ordered Mg0.25Zn0.75O in Cc, (001) in-plane biaxial strain of -2% by PET-OMat-S (machine-learned potential) → elastic strain energy 5.596 meV per atom, average in-plane normal stress (+ tensile, − compressive) -3.526 GPa
ZrMo2O8 in P-3m1, +0.75% biaxial strain in the (0001) plane by rSCAN → calculated VBM–CBM gap 3.50 eV
Ba1 O6 Pb1 Ti2 in Fm-3m by DFT-PBE → calculated density 6.968 g/cm3, average nearest-neighbor distance 2.165 Å, unit-cell parameter a 7.996 Å, ⟨d⟩ from the Pb site to its 12 NNs 2.827 Å
Al2 Pd3 Ti1 in P-3m1 by EAM (force field) → elastic modulus C11 157.7 GPa, elastic modulus C12 89.90 GPa, elastic modulus C13 68.26 GPa, elastic modulus C33 186.4 GPa, elastic modulus C44 12.85 GPa
ordered HgS0.25Se0.75 in Cm by Stillinger-Weber (force field) (remark: without LO-TO splitting) → maximum zone-center phonon frequency (no LO-TO splitting) 331 cm^-1
bennesherite (Ba2FeSi2O7) by PBE+U → formation energy per atom -3.13 eV/atom
La3 Pb1 in Pm-3m by PET-MAD-S 1.6 (machine-learned potential) → longitudinal sound velocity vl (polycrystalline) 2.734 km/s, polycrystalline shear wave velocity 1.171 km/s, Debye temperature (elastic) 122.2 K
ordered AlSb0.25As0.75 in P-43m by DFT-PBE → unit-cell parameter a 5.859 Å, calculated density 3.752 g/cm3, average nearest-neighbor distance 2.523 Å, minimum first-shell coordination distance d_min of Sb 2.629 Å, longest Sb bond length in the first coordination shell 2.629 Å
zirconium mononitride in P63/mmc by MACE-MPA-0 (machine-learned potential) → volume per atom 12.3 Å^3/atom; vs observed: ZrN (Fm-3m): volume = 11.99 Å³/atom (diffraction)
Eu1 Si1 Zn1 in Immm, (100) in-plane biaxial strain of +1.6% by DFT-PBEsol → unit-cell parameter a 4.147 Å, unit cell dimension b 7.403 Å, unit-cell parameter c 8.232 Å, calculated density 6.450 g/cm3, average nearest-neighbor distance 2.660 Å, minimum first-shell coordination distance d_min of Eu 3.168 Å
TiSiO4 in P-3m1 by DFT-PBEsol → formation energy per atom -2.87 eV/atom
β-gallium(III) oxide in C2/m, biaxially strained by +4.5% in the (001) plane, cell otherwise fixed by DFT-PBEsol → average nearest-neighbor distance 1.904 Å, minimum first-shell coordination distance d_min of Ga 1.865 Å, longest Ga bond length in the first coordination shell 2.153 Å
SrZr3O6 in P4/mmm, on the lattice of SrTi3O6 by r²SCAN+rVV10 (remark: doubtful) → DOS(EF) 0.437 states/eV per atom
Hf1 S1 Se3 Sn1 in P3m1 by PBE+D3(BJ) → elastic modulus C33 38.21 GPa, elastic modulus C44 9.43 GPa, polycrystalline Poisson's ratio ν (Hill average) 0.242
O6 Pt1 Sr2 Te1 in I4/m by DFT-PBEsol (remark: doubtful: the gap is so narrow that the bands may be inverted) → harmonic average of the effective mass of holes over crystal directions 0.053 m0
Al3 As2 In3 P1 Sb3 in Cm, at 1 GPa by DFT-PBE → volume per atom 28.6 Å^3/atom
B2 nickel monoaluminide in Pm-3m by revPBE → formation energy per atom -0.64 eV/atom; vs observed: formation enthalpy = -120 kJ/mol (give or take 0.041, by oxide melt solution calorimetry)
Hf2Zr3TiN6 in Cm, +1% biaxial strain in the (001) plane by DFT-PBEsol → longest N bond length in the first coordination shell 2.314 Å, lattice strain Δd/d0 of the (001) planes -0.611 %
C2 N3 V5 in R-3m by PET-OMat-S (machine-learned potential) → elastic modulus C44 175.8 GPa
ordered Ta0.5Nb0.5P in Imm2, (010) in-plane biaxial strain of -1% by DFT-PBEsol → volume per atom 15.3 Å^3/atom
ordered In0.5Ga0.5P0.5As0.5 in P3m1, uniaxial [0001] strain of -1% by DFT-PBEsol → elastic strain energy 1.018 meV per atom, uniaxial stress (+ tensile, − compressive) -1.317 GPa
B1 In1 N1 P1 in Cm by PET-MAD-S 1.6 (machine-learned potential) → volume per atom 13.5 Å^3/atom
B2 N1 P1, sheet, -1.6% uniaxial strain along the shortest lattice vector by LAK → harmonic average of the effective mass of holes over crystal directions 0.288 m0
Fe1 P2 S4 in Pnma, at 3 GPa by HSEsol (remark: doubtful) → calculated VBM–CBM gap 1.45 eV
N7 Sb2 Sc5 in I-4m2 by DFT-PBEsol → formation energy per atom -0.95 eV/atom
wurtzite aluminium phosphide in P63mc, uniaxial [1-100] strain of +2% by PBEsol+D3(BJ) → volume per atom 20.2 Å^3/atom
Ge9 Pb1 in Imm2 by SCAN (remark: doubtful) → N(E) within ~0.2 eV of EF 0.052 states/eV per atom
Cu3 Ni1 in Cmmm by DFT-PBE → N(E) within ~0.2 eV of EF 0.514 states/eV per atom, mean magnitude of the group velocity on the Fermi surface 4.826 10⁵ m/s
F1 Ga1 Mn1 O5 Sr2 in Pmmm by DFT-r2SCAN (remark: not the ground state; doubtful) → N(E) within ~0.2 eV of EF 0.040 states/eV per atom, near-EF spin polarization -12.48 %
SnGeTe4 in Cmc21 by DFT-PBE → N(E) within ~0.4 eV of EF 0.424 states/eV per atom
I6 Mg2 Pb1 in R3m by DFT (LDA) → electron band mass 0.49 m0
ordered Ta0.5Nb0.5N in P-6m2, (11-20) in-plane biaxial strain of +3% by r²SCAN+D3(BJ)-ATM → N(E) within ~0.2 eV of EF 0.149 states/eV per atom, elastic strain energy 40.61 meV per atom, average in-plane normal stress (+ tensile, − compressive) 19.72 GPa